SnHg2STe2 (C2/m, No. 12) | r²SCAN | atomic volume 28 Å3/atom
Ta2HgBr6 (C2/m, No. 12) | r²SCAN+D3(BJ) | atomic volume 28 Å3/atom
TiMo5Ir2 (P-4m2, No. 115), +1.5% uniaxial strain along [100] | PBEsol | atomic volume 15 Å3/atom
ScPd2Sb (Fm-3m, No. 225) | HSE06 | atomic volume 18 Å3/atom
LaCuGa3 (I4mm, No. 107) | MACE-MPA-0 (machine-learned potential) | atomic volume 20 Å3/atom; vs measured: volume 19.17 Å³/atom (293 K, diffraction)
TiFeAs (P-62m, No. 189) | r²SCAN | atomic volume 13 Å3/atom
TiSe2 (P63mc, No. 186), at 4 GPa | rev-vdW-DF2 | atomic volume 20 Å3/atom; vs measured: TiSe2 (P-3m1) at ambient pressure: volume 21.60 Å³/atom (diffraction)
HgMg2S3 (P3m1, No. 156) | vdW-DF | atomic volume 25 Å3/atom
ScP (Pm-3m) | rSCAN | atomic volume 17 Å3/atom; vs measured: ScP (Fm-3m): volume 18.74 Å³/atom (diffraction)
rock-salt KBr (Fm-3m, No. 225), +3% uniaxial strain along [111] | PET-MAD-S 1.6+D3(BJ) (machine-learned potential) | atomic volume 35 Å3/atom; vs measured: unstrained KBr (Fm-3m): volume 35.69 Å³/atom (diffraction)
Hf5Ti3Mo6 (Pm) | PBEsol | atomic volume 17 Å3/atom
MgY2Ni9 (R3m, No. 160), +0.75% biaxial strain in the (10-10) plane | r²SCAN (remark: doubtful) | atomic volume 14 Å3/atom
PbTe (P63/mmc, No. 194), -1% uniaxial strain along [0001] | GFN1-xTB (tight binding) | atomic volume 30 Å3/atom; vs measured: unstrained PbTe (Fm-3m): volume 29.18 Å³/atom (diffraction)
OF2 (P42/mnm, No. 136) | r²SCAN+D3(BJ) (remark: doubtful) | atomic volume 13 Å3/atom
C26H12Br4GaS14 (P21/m), +1.6% biaxial strain in the (001) plane | HSE06+D3(BJ) | atomic volume 16 Å3/atom; vs measured: unstrained C26H12Br4GaS14 (P21/m): volume 16.26 Å³/atom (298 K, diffraction)
AlGa5N5As (P-6m2, No. 187) | r²SCAN+D3(BJ) | atomic volume 14 Å3/atom